DFT (r2SCAN) predicts that ZnW₂O₆ (space group P2₁/c, No. 14) has a calculated lowest direct bandgap of 0.99 eV.
DFT (r2SCAN) predicts that Be2BAsSe2 (space group Cmc21) (temperature: 300) has a maximum directional lattice thermal conductivity at 300 K from the Boltzmann transport equation with r2SCAN of 74.26 W m-1 K-1, an isotopically pure average lattice thermal conductivity at 300 K (r2SCAN, BTE) of 105.89 W m-1 K-1, a proportion of heat-carrying phonon scattering due to four-phonon interactions in an r2SCAN BTE calculation at 300 K of 5.5 %, a phonon mean free path at 50% cumulative lattice thermal conductivity at 300 K (BTE, r2SCAN) of 161.1 nm, a lattice contribution to the thermal conductivity along a at 300 K (Boltzmann transport, r2SCAN functional) of 57.02 W m-1 K-1 and a κ_lat,b (300 K, BTE, r2SCAN) of 60.50 W m-1 K-1.
DFT (r2SCAN) gives NiS (space group P2₁3, No. 198) a calculated band-gap energy of 0.0 eV. Measurements on NiS (hexagonal NiAs-type, low-temperature phase, P63/mmc) find a band gap of 0.15 eV (single crystal, optical reflectivity).
DFT-PBEsol predicts that the Ca₅Sm₂Rh(011̄8) surface (space group R3̄m, No. 166) has a surface energy per unit area of 0.6 J/m2.
DFT (r2SCAN) predicts that Be₂Nb₂O₇ (space group P1̄, No. 2) has a G-modulus of 88 GPa and a modulus of elasticity of 226 GPa.
hybrid DFT (HSE06) predicts that CdGe₆Te₇ (space group R3, No. 146) has a calculated lowest direct bandgap of 1.06 eV.
DFT (r2SCAN) predicts that Na₂ZnPbSn₄ (space group P1, No. 1) (temperature: 300) has a κL,c(300 K) from DFT (r2SCAN) + phonon BTE of 0.71 W m-1 K-1.
DFT (r2SCAN) gives NaAgSnS₃ (space group Cc, No. 9) a formation energy from the elements of -0.6 eV per atom.
DFT (r2SCAN) gives YMg₉ (space group R3̄m, No. 166) a mass density of 2.15 g/cm³, a signed distance to the hull of all other phases (positive above) of 66 meV per atom, an E_coh per atom of 1.93 eV per atom and a DOS at the Fermi level of 0.51 per eV per atom.
hybrid DFT (HSE06) predicts that NaCu₃TiSe₄ (space group P4̄2₁m, No. 113) has a net magnetic moment μ of 0.0 μB/atom.
r2SCAN, of the electrons alone, at long wavelengths gives BaNb₂O₆ (space group R3m, No. 160) a birefringence of 0.100 and an index of refraction (n) of 2.243.
DFT (r2SCAN) predicts that ScIrSb (space group F4̄3m, No. 216) has a V/N of 21 A^3/atom.
DFT (r2SCAN) predicts that YMgO (space group Cmce) has a V/N of 21 A^3/atom.
r2SCAN+U gives β-VO(PO4) (space group Pnma) a net magnetic moment μ of 0.0 μB/atom.
r2SCAN+rVV10 predicts that the Mg₆Be₂₄Se₂₅S₅(100) surface (space group P4̄m2, No. 115) has a surface energy per unit area of 0.7 J/m2.
r2SCAN+rVV10 predicts that Ba₂AsF₇ (space group P2₁/c, No. 14) has a formation energy from the elements of -3.4 eV per atom.
DFT (r2SCAN) predicts that Mg₂Cu₂SnGe (space group P4̄m2, No. 115) has a net magnetic moment μ of 0.0 μB/atom.
r2SCAN+rVV10 predicts that MgSnN₂ (space group Pmc2₁, No. 26) has a mass density of 5.16 g/cm³, a signed distance to the hull of all other phases (positive above) of -135 meV per atom and an E_coh per atom of 4.26 eV per atom.
G0W0 from r2SCAN, with spin-orbit coupling where it matters, at 300 K predicts that HfZr₂Se₆ (space group P3̄1m, No. 162) (start: r²SCAN, carriers: electrons) has an n-type DOS effective mass md* at the G₀W₀ level of 1.83 mₑ.
r2SCAN+rVV10 predicts that K8Sr4Hg4BiSb3As4 (space group Pm) has a G-modulus of 17 GPa and a modulus of elasticity of 41 GPa.
DFT (r2SCAN) predicts that VMoO₅F (space group P2₁, No. 4) has a net magnetic moment μ of 0.0 μB/atom.
r2SCAN+U gives NiPtCr₂O₆ (space group R3, No. 146) a B0 of 224 GPa.
DFT (r2SCAN) predicts that cubic BN has a hydrostatic piezoelectric coefficient dh of 0.0 pC/N, a max. piezoelectric shear coefficient d_shear of 2.1 pC/N, a maximum thickness-shear mode (TSM) coupling k² of 3.1 % and a clamped-film sensing figure of merit of 15.7 GV/m.
DFT (r2SCAN) gives Fe₃Sn (space group Pm3̄m, No. 221) a V/N of 14 A^3/atom. When Fe3Sn (P63/mmc) is measured, the volume is 13.98 Å³/atom (diffraction).